Simulation summary

PET-OMat-S (machine-learned potential) run on CdMn3Te4 [P-3m1] (remark: not the ground state) finished: formation energy from the elements = -0.14 eV per atom
DFT-LDA run on Na2Se2S [Cmc21] finished: formation energy from the elements = -0.66 eV per atom
PET-MAD-S 1.6 (machine-learned potential) run on MoN2Ti (10-10) [P-3m1], 7.4 Å film finished: specific surface energy = 2.13 J/m^2
HSE06 hybrid DFT run on ordered Sc0.5Al0.5N (010) [Pna21], 10.3 Å film finished: computed minimum direct energy gap = 3.627 eV
DFT (PBEsol) run on ordered AlP0.2As0.8 [Cm], neutral phosphorus-on-arsenic antisite defect (site 4 of 4), 30-atom cell finished: computed maximum bandgap in the neighbourhood of the Fermi energy = 1.329 eV, computed HOMO-LUMO gap = 1.329 eV
DFT-LDA run on GaInO4Zn [R3m] finished: computed maximum bandgap in the neighbourhood of the Fermi energy = 1.343 eV, computed HOMO-LUMO gap = 1.343 eV; vs experimental value: GaInO4Zn (R-3m): band gap = 3.5 eV (single crystal)
r2SCAN meta-GGA run on CuTh2 [I4/mcm] finished: mean density of states in a window of roughly ±0.4 eV centred on EF = 1.071 states/eV per atom
DFT (PBE) run on grattarolaite (Fe3O7P), neutral copper at an interstitial site, 33-atom cell (remark: not the ground state) finished: M_tot per cell = 44 Bohr magnetons, maximum site-projected spin moment = 4.029 Bohr magnetons
DFT-LDA run on CdCl4Mn [P2/m] finished: maximum site-projected spin moment = 4.300 Bohr magnetons
r2SCAN meta-GGA run on GeMg2O6Ti [R3], neutral copper at an interstitial site, 40-atom cell finished: largest atomic shift in the host crystal = 0.299 Å
DFT (PBE) run on ordered ZnS0.5Se0.5 (11-20) [P3m1], 5.9 Å film finished: electron affinity χ = 3.65 eV
SCAN run on Al3SSe2, two-dimensional crystal finished: electron affinity χ = 3.84 eV
DFT (PBEsol) run on HfCoNiSi2 [C2/m], (010) surface, 5.5 Å film finished: work function Φ = 4.69 eV
DFT (PBE) run on HfPtSi (001) [Pnma], 15.1 Å film finished: work function Φ = 4.14 eV
DFT (PBEsol) run on MgZnO2 [P3m1], neutral O vacancy (site 2 of 6), 36-atom cell finished: mean outward displacement of first-shell atoms from the defect site = 0.017 Å, largest atomic shift in the host crystal = 0.041 Å
r2SCAN meta-GGA run on pyrite-type As2Pd, neutral vacancy on the arsenic sublattice, 24-atom cell finished: mean density of states in a window of roughly ±0.4 eV centred on EF = 0.255 states/eV per atom
HSE06@PBE run on ordered SnS1.5Se0.5 [C2/m], two-dimensional crystal, 1 layer (remark: doubtful) finished: ionization energy = 6.96 eV
PET-MAD-S 1.6 (machine-learned potential) run on La2Sn (10-10) [P63/mmc], 14.7 Å film finished: specific surface energy = 0.97 J/m^2
r2SCAN meta-GGA run on GaIn5Se6, two-dimensional crystal finished: a = 3.986 Å, cell parameter along the b axis = 20.74 Å, nearest-neighbor distance averaged over all atoms = 2.600 Å, out-of-plane distance between the outermost atoms = 5.413 Å, average distance between In and its 4 nearest neighbours = 2.675 Å
PET-OMAD-S (machine-learned potential) run on NiRuSi4 (101) [P4/mmm], 6.4 Å film finished: specific surface energy = 1.29 J/m^2
DFT (PBEsol) run on Au2InSnBi2 [R3m] finished: a = 4.719 Å, c-axis length = 24.44 Å
DFT (PBEsol) run on AlBi2O6Ti [I4mm] finished: volumetric mass density = 7.933 g/cm^3, nearest-neighbor distance averaged over all atoms = 1.945 Å, a = 5.277 Å, c-axis length = 8.850 Å, average distance between Al and its 5 nearest neighbours = 1.875 Å, average distance between Ti and its 5 nearest neighbours = 1.945 Å
r²SCAN+rVV10 run on rutile F2Ni, sulfur dopant on a fluorine site, under -0.8% of biaxial strain in the (001) plane, 1 in 16 (remark: doubtful: it includes the strain energy of another functional's geometry) finished: substitution energy E_sub = 4.73 eV
r2SCAN meta-GGA run on O4TiV [Cmcm] finished: magnetic moment per atom = 0.17 μB per atom
r2SCAN meta-GGA run on ordered WGe0.5Si1.5 [P2/m], zinc dopant on a germanium site, 1 in 4 finished: substitution energy E_sub = 0.22 eV
PBEsol+D3(BJ) run on monoclinic Ge2In2O7 finished: formation energy from the elements = -1.73 eV per atom
PBE+D3(BJ) run on 3R-WS2 [R3m], sheet, 2 layers (remark: doubtful) finished: ionization energy = 5.21 eV; vs experimental value: WS2 (R3m): ionisation energy = 5.74 eV (film, 1 layer)
HSE06@PBE run on CdMgSSe (11-20) [P3m1], 4.2 Å film finished: computed minimum direct energy gap = 3.708 eV
DFT (PBEsol) run on Li2NbO6Ta [R3], neutral vacancy on the tantalum sublattice, 40-atom cell, from the pure elements finished: formation enthalpy = 16.98 eV
PET-MAD-S 1.6 (machine-learned potential) run on φ-AgIn2 [I4/mcm], (101) surface, 6.6 Å film finished: specific surface energy = 0.58 J/m^2
DFT (PBEsol) run on Nb2O5 (010) [Pmmn], 12.9 Å film finished: electron affinity χ = 4.60 eV; vs experimental value: Nb2O5 (phase not stated): electron affinity = 4.33 eV
SevenNet-l3i5 (machine-learned potential) run on Sc4O3Se2S [C2] finished: shear sound speed (polycrystalline) = 2.600 km s⁻¹, elastic Debye temperature θD = 339.2 K